First-principles data

Ag2Cu3NiSn2 [Pm] by DFT (LDA) => density of states within about 0.2 eV of the Fermi energy 0.339 states/eV per atom
CsCl-type GaNi, -3% biaxial strain in (110), no Poisson relaxation by DFT-PBEsol => density of states within about 0.2 eV of the Fermi energy 0.396 states/eV per atom, mean Fermi velocity ⟨v$_F$⟩ 7.641 10⁵ m/s, strain energy per atom 31.07 meV/atom, average in-plane normal stress (+ tensile, − compressive) -14.70 GPa
CHfN$_2$Zr$_2$ [P$\bar{3}$m1] by DFT-PBE => density of states within about 0.2 eV of the Fermi energy 0.283 states/eV per atom
CuRh [Pmma], +2.4% uniaxial deformation along [010], cell otherwise fixed by DFT-PBE => density of states within about 0.2 eV of the Fermi energy 1.241 states/eV per atom, mean Fermi velocity ⟨v$_F$⟩ 2.612 10⁵ m/s, DOS spin polarization near E$_F$ -18.37 %, largest local spin magnetic moment μ$_{spin}$ 0.710 μB
NbSSe, ultrathin sheet, -1% in-plane biaxial strain by DFT-PBEsol => density of states within about 0.2 eV of the Fermi energy 0.875 states/eV per atom, strain energy per atom 3.245 meV/atom, mean in-plane 2D stress (positive = tensile) -1.447 N/m
Cr$_2$IP [Pmn2$_1$] by DFT-PBE => density of states within about 0.2 eV of the Fermi energy 0.673 states/eV per atom, largest local spin magnetic moment μ$_{spin}$ 3.085 μB
PtSi$_2$Ti [Pmn2$_1$], under biaxial strain of -0.75% in the (001) plane by DFT (r2SCAN) => density of states within about 0.2 eV of the Fermi energy 0.392 states/eV per atom
ZrAl3-type Pd$_3$Tl, under biaxial strain of +0.5% in the (110) plane by MS2 (remark: doubtful) => density of states within about 0.2 eV of the Fermi energy 0.376 states/eV per atom
CdPbTe$_2$ [R$\bar{3}$m], +2.4% uniaxial deformation along [0001], cell otherwise fixed by DFT-PBE => density of states within about 0.2 eV of the Fermi energy 0.081 states/eV per atom
NbMo [Pm-3m] by DFT (r2SCAN) => density of states within about 0.2 eV of the Fermi energy 0.567 states/eV per atom, mean Fermi velocity ⟨v$_F$⟩ 8.563 10⁵ m/s
LiBaPrTeO6 [F-43m] by DFT (r2SCAN) (remark: doubtful) => density of states within about 0.2 eV of the Fermi energy 0.769 states/eV per atom, DOS spin polarization near E$_F$ 100 %, largest local spin magnetic moment μ$_{spin}$ 1.999 μB
Co2CuPtAl4 [P1], -0.8% uniaxial strain along [001] by DFT-PBEsol => density of states within about 0.2 eV of the Fermi energy 0.685 states/eV per atom, strain energy per atom 0.488 meV/atom, σ$_{uniaxial}$ (tensile > 0) -1.563 GPa
Al$_2$CuNi [P4mm] by DFT-PBE => density of states within about 0.2 eV of the Fermi energy 0.312 states/eV per atom, mean Fermi velocity ⟨v$_F$⟩ 6.797 10⁵ m/s
cubic SrRuO3 [Pm-3m] by vdW-DF-C09 => density of states within about 0.2 eV of the Fermi energy 0.651 states/eV per atom, DOS spin polarization near E$_F$ 12.75 %, largest local spin magnetic moment μ$_{spin}$ 0.883 μB; vs measured: SrRuO3 (Pnma): ordered moment = 1.4 μB (for Ru, neutron powder diffraction)
B2 ZrRu [Pm-3m], at 5 GPa by RPBE => density of states within about 0.2 eV of the Fermi energy 0.300 states/eV per atom, mean Fermi velocity ⟨v$_F$⟩ 6.077 10⁵ m/s
Pd$_2$Si (palladium silicide) [P6$_3$/mmc], under 20 GPa by rSCAN => density of states within about 0.2 eV of the Fermi energy 0.375 states/eV per atom